Zn2PN3 (Cmc21), on the r2SCAN structure / LC-ωPBE / calculated least direct gap 10.49 eV
cesium gadolinium mercury selenide (CsGdHgSe3) (No. 63), r2SCAN+rVV10 optimized structure / PBE0 / calculated band gap 3.0 eV; vs experiment: band gap 2.53 eV (orthorhombic, single crystal, (001) face)
hexagonal ReB2 / HSE06, corrected for spin-orbit coupling / formation energy -0.5 eV/atom
lead manganese oxide (Pb2MnO4) (No. 114), based on the r²SCAN + U crystal structure / TASK / calculated band gap 1.5 eV
TlSe-type TlInSe2 / optB88-vdW / isotropic shear modulus 13.7 GPa / isotropic Young's modulus 35.3 GPa / isotropic Poisson's ratio 0.290 / elastic constant C11 42.9 GPa / elastic constant C12 17.6 GPa / elastic constant C13 15.9 GPa; vs experiment: C11 42.11 GPa (single crystal, ultrasonic pulse-echo overlap), C12 12.59 GPa (single crystal, ultrasonic pulse-echo overlap), C13 8.93 GPa (single crystal, ultrasonic pulse-echo overlap)
calcium tungsten oxide (CaWO4) (No. 88) / vdW-DF2 / formation energy -3.0 eV/atom; vs experiment: formation enthalpy -1645.2 kJ/mol, or -2.8418 eV/atom (scheelite, 298 K)
K3B6O10Br (No. 160) / HSE06 hybrid DFT / formation energy -2.5 eV/atom
cubic BaSnO3 / r2SCAN+D3 / bulk modulus 162 GPa; vs experiment: bulk modulus 145.87 GPa (cubic, ceramic, 298 K, about 95% dense, derived from measured E and G)
Cu2MgSiS4 (No. 31), r2SCAN-optimized structure / an optimally tuned hybrid with spin-orbit coupling / calculated band gap 3.4 eV; vs experiment: band gap 3.2 eV (powder, UV/Vis/NIR diffuse reflectance)
Ce15B8N25 (No. 167) / B3LYP / volume 13 Å³/atom; vs experiment: volume 13.38 Å³/atom (diffraction)
CsPbI2Br (Pnma) / vdW-DF-cx / lattice constant a 8.969 Å / lattice constant b 11.609 Å / lattice constant c 8.494 Å
KAg2PS4 (No. 121) / DFT (PBE) / formation energy -0.5 eV/atom